Compound	Space group	System	Theory	Remark	Volume [Å³/atom]	measured
Sr2Li2HfSe5	C2/m	-1.5% biaxial strain in the (001) plane	HSE06	-	24.1	-
Ga4NAs3	Amm2, orthorhombic	-	WC	-	20.0	-
ZrCu3	P63/mmc	-	PBEsol	-	14.2	-
CrRh2	C2/m, monoclinic	-	HISS	doubtful	14.3	-
TaWS2Se2	P3m1, trigonal	-	r2SCAN+D3(BJ)	-	20.0	-
Pt2Sn	I4/mmm, tetragonal	-	PBEsol	-	19.0	-
CrGaS3	Cmc21, orthorhombic	-	rVV10	-	19.8	-
Y2Ge2O7	C2/m	+2% biaxial strain in the (001) plane	PBEsol+SOC	-	14.2	unstrained Y2Ge2O7 (P41212): volume 13.02 Å³/atom (diffraction)
Al2NP	Pmm2, orthorhombic	-	PBEsol	-	14.5	-
InGa2Sn	Fm-3m, cubic	-	PBEsol	-	22.2	-
TaWV4	Cmmm, orthorhombic	-	HSE12s	doubtful: it relaxed to a cell whose proportions differ from the given one's by over 8%	14.3	-
pentacopper silicide	P-62m, hexagonal	-	WC	-	11.4	-
NiCuAg2	C2/m, monoclinic	-	EAM (force field)	-	14.7	-
La2NiGa	P4/mmm, tetragonal	-	r2SCAN+rVV10	-	24.0	-
K3OBr	P4/mbm	-	PET-OMAD-S+D3(BJ) (machine-learned potential)	-	25.8	-
Sc2InAlN4	C2/m	-0.8% uniaxial strain along [100]	r2SCAN	-	10.9	-